{"compound": "Ag-Pt compound AgPt5", "space_group": "C2/m, no. 12", "method": "PET-OMat-S (machine-learned potential)", "V/N [Å³ per atom]": 15.9}
{"compound": "A15 Mo3Sn", "system": "(110) in-plane biaxial strain of +0.8%", "method": "GGA-PBEsol", "V/N [Å³ per atom]": 16.4}
{"compound": "Cd5SnS4Se2", "space_group": "P-3m1, no. 164", "method": "HSE06", "V/N [Å³ per atom]": 21.9}
{"compound": "Nb3As (niobium arsenide)", "space_group": "Pm-3n, no. 223", "method": "GGA-PBEsol", "V/N [Å³ per atom]": 16.4, "measured": "Nb3As (P42/n): volume = 17.22 Å³/atom (diffraction)"}